Simulation summary

When alpha-quartz SiO2 (space group P3221) (+1% biaxial strain in the (0001) plane) is calculated with PET-OMat-S+D3(BJ) (machine-learned potential), the elastic strain energy is 0.722 meV/atom and the direction-averaged in-plane stress σip (positive for tension) is 0.911 GPa.

Experiment gives unstrained GeS (orthorhombic layered alpha-GeS, Pnma) a band gap of 1.56 eV (300 K, optical absorption). When α-GeS (under biaxial strain of +2% in the (100) plane) is calculated with PBE0@PBE, the calculated Eg is 2.56 eV.

Experimentally, ScN (Fm-3m) has a highest zone-centre phonon of 340.7 cm⁻¹ (film, spectroscopic ellipsometry). We ran revPBE on h-ScN (space group P63/mmc) (remark: without LO-TO splitting) and found that its highest phonon wavenumber at q = 0 (without LO–TO splitting) is 493 cm⁻¹.

In experiments on LuF3 (Pnma) at ambient pressure, the highest zone-centre phonon is 528 cm⁻¹ (295 K, polarized Raman). We ran DFT (PBEsol) on LuF3 (space group P-3m1) (under 4 GPa) (remark: without LO-TO splitting) and found that its highest phonon wavenumber at q = 0 (without LO–TO splitting) is 472 cm⁻¹.

When ErTaO2S2 (space group R-3m) is calculated with SevenNet-0 (machine-learned potential), the C11 is 259.1 GPa, the C12 is 203.0 GPa, the C13 is 73.66 GPa, the C33 is 130.9 GPa and the C44 is -47.20 GPa.

We ran PET-OMat-S (machine-learned potential) on Co2CuAl (space group P3m1) and found that its formation energy from the elements is -0.01 eV atom⁻¹.

When Cs2RbFeF5 (space group P4/mbm) is calculated with PBE+U, the formation energy from the elements is -2.76 eV atom⁻¹.

When LiCl (P63mc) is measured, a = 3.852, c = 6.118 Å (film, 223 K, powder X-ray diffraction). When unstrained LiCl (rock salt, Fm-3m) is measured, the density is 2.068 g/cm³ (295 K, X-ray density). When LiCl (space group P63mc) (under biaxial strain of -0.8% in the (0001) plane) is calculated with DFT (PBEsol), the lattice constant a is 3.851 angstrom, the cell length c is 6.223 angstrom, the mass density is 1.762 g/cm³, the mean nearest-neighbour distance is 2.348 angstrom, the minimum first-shell distance around Li is 2.348 angstrom and the largest Li–ligand distance in the first coordination shell is 2.357 angstrom.

We ran DFT (r2SCAN) on WS3 (space group P4/ncc) and found that its calculated Eg is 1.11 eV.

When LaAuCdCu (space group F-43m) (under 4 GPa) is calculated with DFT (PBEsol), the lattice constant a is 6.859 angstrom, the mass density is 10.53 g/cm³, the mean nearest-neighbour distance is 2.970 angstrom, the minimum first-shell distance around Cd is 2.970 angstrom, the largest Cd–ligand distance in the first coordination shell is 2.970 angstrom and the volume strain εV is -4.196 %.

When Sn2GeSe3 (space group P-3m1) (applied [11-20]–[0001] shear of +1.5%) is calculated with RPBE, the elastic strain energy is 0.823 meV/atom and the shearing stress is 0.635 GPa.

Experiment gives unstrained MgF2 (P42/mnm) a highest zone-centre phonon of 515 cm⁻¹ (polarized Raman scattering at room temperature). When rutile MgF2 (space group P42/mnm) (uniaxially strained by -1.5% along [100]) is calculated with WC (remark: without LO-TO splitting), the highest phonon wavenumber at q = 0 (without LO–TO splitting) is 506 cm⁻¹.

We ran MACE-MPA-0 (machine-learned potential) on PbMgSeTe (space group P3m1) (remark: without LO-TO splitting) and found that its highest phonon wavenumber at q = 0 (without LO–TO splitting) is 264 cm⁻¹.

We ran DFT (PBE) on Cd3SeTe2 (space group P3m1) and found that its Voigt–Reuss–Hill shear modulus is 13.73 GPa, its Young's modulus E in the Hill approximation is 36.72 GPa, its C11 is 59.37 GPa, its C12 is 28.05 GPa and its C13 is 24.94 GPa.

When TiTaW2Mo4 (space group P4/mmm) is calculated with PET-OMAD-S (machine-learned potential) (remark: without LO-TO splitting), the highest phonon wavenumber at q = 0 (without LO–TO splitting) is 278 cm⁻¹.

We ran DFT (PBEsol) on La2PtSi6 (space group Amm2) (under biaxial strain of -1.6% in the (001) plane) and found that its lattice constant a is 4.026 angstrom, its unit-cell edge length b is 3.921 angstrom, its cell length c is 22.29 angstrom, its mass density is 6.055 g/cm³, its mean nearest-neighbour distance is 2.516 angstrom and its minimum first-shell distance around La is 3.035 angstrom.

When InAlN2 (space group R3m) (uniaxially strained by -0.8% along [0001]) is calculated with PET-OMAD-S (machine-learned potential), the elastic strain energy is 0.780 meV/atom and the tension-positive uniaxial stress is -2.384 GPa.

We ran MACE-MPA-0 (machine-learned potential) on Fe4Co3Pt (space group P4/mmm) and found that its C44 is 123.9 GPa.

When Ge2Bi2Te5 (P-3m1) is measured, the formation enthalpy is -210 kJ/mol (powder, 298 K, EMF of concentration cells). When Ge2Bi2Te5 (space group Cm) is calculated with DFT-LDA, the formation energy from the elements is -0.06 eV atom⁻¹.

When an ultrathin sheet of In3GaS4 (strained -0.5% along both in-plane axes) is calculated with PBE+D3 (remark: doubtful), the E_vac − E_VBM is 6.38 eV.

We ran r2SCAN+rVV10 on In4PAs3 (space group Amm2) and found that its vt (polycrystal) is 2.349 km/s and its θD from the mean sound velocity is 258.8 K.

When CaMn2PAs (space group P3m1) (at 2 GPa) is calculated with DFT (PBE), the largest single-site spin moment (m_max) is 3.349 μ_B.

When Hf2SnGeO8 (space group Immm) (under biaxial strain of -0.5% in the (100) plane) is calculated with DFT (PBEsol), the mean atomic volume is 11.6 A^3/atom.

When Mo4N3 (space group I4/mmm) is calculated with DFT (PBEsol), the formation energy from the elements is -0.38 eV atom⁻¹.

When Mo6AlSi (space group Pm-3) is calculated with DFT (PBE), the near-Fermi-level density of states (DOS, window half-width ≈ 0.2 eV) is 0.515 states/eV per atom.

In experiments on CuCl (sphalerite, F-43m), the band gap is 3.4 eV (4.2 K, direct). When CuCl (space group Fm-3m) is calculated with GW (G0W0 from PBE), the calculated min. direct gap is 2.656 eV.

When YScTi2O7 (space group C2) (uniaxially strained by +2% along [100]) is calculated with DFT (PBEsol), the largest Sc–ligand distance in the first coordination shell is 2.188 angstrom and the mean transverse strain ε_trans is -0.922 %.

We ran LAK on NbMo3Se8 (space group Pmm2) (under biaxial strain of -1.5% in the (001) plane) (remark: doubtful) and found that its near-Fermi-level density of states (DOS, window half-width ≈ 0.4 eV) is 0.247 states/eV per atom.

When WMo3S4Te4 (space group Pm) (under biaxial strain of +1.5% in the (001) plane) is calculated with PBE+D3(BJ), the mean atomic volume is 21.0 A^3/atom.

When a sheet of MnSb2Se2Te2 is calculated with vdW-DF2, the electron affinity χ is 5.06 eV.

When Fe4SiO8 (space group P-1) is calculated with DFT (r2SCAN), the largest single-site spin moment (m_max) is 4.100 μ_B.

When Sc2AlInN4 (space group Pmm2) (-0.8% biaxial strain in the (001) plane) is calculated with DFT (PBEsol), the mean atomic volume is 10.8 A^3/atom.